Simulation summary

Within MACE-MPA-0 (machine-learned potential), Co8NbTiW2 [R3m] (remark: without LO-TO splitting) is found to have a highest optical phonon frequency at Γ of 354 cm^-1.
Within MACE-MPA-0 (machine-learned potential), NaYO2 [I41/amd] (on the lattice of NaLuO2) (remark: without LO-TO splitting) is found to have a highest optical phonon frequency at Γ of 429 cm^-1.
ZnTeO4 [Pnma] was studied in PBE (remark: without LO-TO splitting), where its highest optical phonon frequency at Γ equals 774 cm^-1.
Within SevenNet-l3i5 (machine-learned potential), anatase (O2Ti) (-3% isotropic strain within the (100) plane) (remark: without LO-TO splitting) is found to have a highest optical phonon frequency at Γ of 637 cm^-1. When unstrained O2Ti (anatase, I41/amd) is measured, the highest zone-centre phonon is 639 cm⁻¹ (powder, Raman).